{"formula": "monoclinic Mn4NBr5", "sg": "C2/m, no. 12", "xc": "r2SCAN+U+rVV10", "mean atomic volume [Å3/atom]": 21.9}
{"formula": "tetragonal SnPbTl2Te4", "sg": "I-42m, no. 121", "xc": "r2SCAN+rVV10", "mean atomic volume [Å3/atom]": 34.0}
{"formula": "cubic YRb3F6", "sg": "Fm-3m, no. 225", "experiment": "YRb3F6 (I4/mmm): volume 20.16 Å³/atom (diffraction)", "xc": "DFT (r2SCAN)", "mean atomic volume [Å3/atom]": 21.9}
{"formula": "SrYRu3Si3", "sg": "P4/nmm", "xc": "DFT (r2SCAN)", "mean atomic volume [Å3/atom]": 18.8}
{"formula": "orthorhombic sodium vanadium trioxide", "sg": "Pnma, no. 62", "experiment": "volume 13.85 Å³/atom (diffraction)", "xc": "DFT (r2SCAN)", "mean atomic volume [Å3/atom]": 14.6}
{"formula": "rhombohedral UKS2", "sg": "R-3m, no. 166", "xc": "r2SCAN+rVV10", "mean atomic volume [Å3/atom]": 26.5}
{"formula": "hexagonal V3Ta2P", "sg": "P63/mmc, no. 194", "xc": "DFT (r2SCAN)", "mean atomic volume [Å3/atom]": 14.3}
{"formula": "hexagonal Al3Ni2Ca", "sg": "P6/mmm, no. 191", "xc": "DFT (PBE)", "mean atomic volume [Å3/atom]": 16.5}
{"formula": "orthorhombic manganous iodide", "sg": "Pbcn, no. 60", "xc": "r2SCAN+U+rVV10", "mean atomic volume [Å3/atom]": 33.2}
{"formula": "hexagonal Ca3BaSe4", "sg": "P-6m2, no. 187", "xc": "DFT (r2SCAN)", "mean atomic volume [Å3/atom]": 28.6}
{"formula": "Cs3BiF6", "sg": "P21/c", "xc": "DFT (PBE)", "mean atomic volume [Å3/atom]": 26.0}
{"formula": "monoclinic ScKRb2F6", "experiment": "volume 18.17 Å³/atom (150 K, diffraction)", "xc": "DFT (r2SCAN)", "mean atomic volume [Å3/atom]": 18.2}